Computed values

| Crystal | Space group | System | Theory | Remark | Result | lab value |
|---|---|---|---|---|---|---|
| TiCuAl4 | #67 | - | PET-MAD-S 1.6 (machine-learned potential) | - | E_f -0.06 eV per atom | - |
| WMoS4 | #187 | (0001) biaxial strain, ε = -1.5% | HSE06@PBE | - | calculated smallest valence-to-conduction band gap at the same k-point 2.448 eV | unstrained Mo0.5W0.5S2 (alloy, 2H, P63/mmc): smallest direct gap = 1.94 eV (80 K, reflectance spectroscopy) |
| Sr2ZrTiO6 | #38 | - | rigid-ion Morse (force field) | doubtful | volume per atom 13.2 Å^3/atom | - |
| GeSi2N4 | #160 | external pressure of 16 GPa | TPSS | - | electron effective mass m* 0.36 m_0 | - |
| In2Al2BN5 | #160 | - | DFT (PBE) | - | theoretical density 5.133 g/cm^3; average nearest-neighbour interatomic distance 1.844 Å; lattice parameter a 3.204 Å; c 39.79 Å; average In-site bond length (4 nearest neighbors) 2.110 Å | - |
| NaBiS2 | #123 | - | DFT (r2SCAN) | - | volume per atom 22.8 Å^3/atom | - |
| HgZnS2 | #156 | fixed HgZnSe2 cell | PBE0 | - | calculated smallest valence-to-conduction band gap at the same k-point 1.805 eV | - |
| LiBO2 | P21/c | at 2 GPa | HSE06@PBE | - | calculated smallest valence-to-conduction band gap at the same k-point 7.955 eV | LiBO2 (P21/c) at ambient pressure: optical gap = 7.56 eV (vacuum-UV transmission cutoff) |
| InGaAlP3 | #8 | - | DFT (LDA) | - | E_f -0.42 eV per atom | - |
| vacancy-ordered double perovskite Rb2SnBr6 | Fm-3m | - | DFT (LDA) | - | volume per atom 30.6 Å^3/atom | - |
| In2GaBSb4 | #6 | - | TPSS | - | mean density of states in a window of roughly ±0.2 eV centred on E_F 0.057 states/eV per atom | - |
| zinc-blende ZnSe | #216 | - | DFT (PBEsol) | doubtful | ε(0) 10.4 | static permittivity = 9.2 (zincblende) |
| GaInSb2 | #156 | - | DFT (LDA) | - | E_f -0.07 eV per atom | - |
| Ca3Cu2O4Cl2 | #139 | (001) biaxial strain, ε = -0.5% | MACE-MPA-0 (machine-learned potential) | - | volume per atom 14.9 Å^3/atom | - |
| HfPtSi | #216 | - | DFT (PBE) | - | lowest zone-center optical phonon frequency (negative if imaginary) 176.9 cm⁻¹; average ε_∞ 15.57; isotropically averaged refractive index n(λ → ∞) 3.946; refractive index difference n_e − n_o 0.000 | - |
| BaSrCa2Sn2 | #31 | +1.8% shear deformation between [001] and [100] | DFT (PBEsol) | - | E(ε) − E(0) 0.909 meV per atom; shear component of the stress tensor 0.459 GPa | - |
| Al6Sb5As | #6 | +3% [100] uniaxial strain, lateral dimensions fixed | DFT (PBEsol) | - | electron effective mass m* 0.10 m_0 | - |
| TiVO4 | P21/c | - | DFT (PBE) | - | theoretical density 4.372 g/cm^3; average nearest-neighbour interatomic distance 1.922 Å | - |
| TiCoBi | #216 | - | MACE-MPA-0 (machine-learned potential) | - | lowest zone-center optical phonon frequency (negative if imaginary) 210.4 cm⁻¹ | - |
| Pt2Cu3 | #166 | (11-20) biaxial strain, ε = +2% | DFT (PBE) | - | calculated bandgap 0.00 eV | - |
| Cd2TiSnO6 | R3 | +2% biaxial strain in the (0001) plane | DFT (r2SCAN) | - | electron effective mass m* 0.35 m_0 | - |
| Al2PAs | #115 | - | PET-OMAD-S (machine-learned potential) | - | volume per atom 21.6 Å^3/atom | - |
| Ni3Ag2CuSn2 | #6 | (010) biaxial strain, ε = +1.5% | DFT (PBEsol) | - | mean density of states in a window of roughly ±0.2 eV centred on E_F 0.485 states/eV per atom; E(ε) − E(0) 3.575 meV per atom; average in-plane stress (tensile positive) 2.698 GPa | - |
| Fe2PtNi9 | #123 | - | PET-OMat-S (machine-learned potential) | - | E_f -0.08 eV per atom | - |